[DFT (PBEsol)] LiF: volume = 8.0 Å^3/atom; vs observed: volume = 8.17 Å³/atom (diffraction)